formula, symmetry, case, functional, result, experiment
Ga3AlO6, R3, biaxially strained by -1.5% in the (0001) plane, HSE06@PBE, calculated smallest direct gap 5.013 eV, "Al0.5Ga1.5O3 (alloy, monoclinic beta, C2/m): band gap = 5.15 eV (film, XPS energy loss onset)"
FeNi, R-3m, "+1% [0001] uniaxial strain, lateral dimensions fixed", PBEsol, electronic DOS in a window of about ±0.2 eV centered on the Fermi energy 0.887 states/eV per atom; mean magnitude of the group velocity on the Fermi surface 3.567 10⁵ m/s; spin polarization near the Fermi level -48.86 %; maximum local spin moment 2.447 μ_B; E(ε) − E(0) 1.170 meV/atom; stress along the uniaxial loading direction (positive for tension) 4.072 GPa, "unstrained Fe0.5Ni0.5 (alloy, Fm-3m): ordered moment = 2.6 μB (for Fe, neutron diffraction and magnetometry)"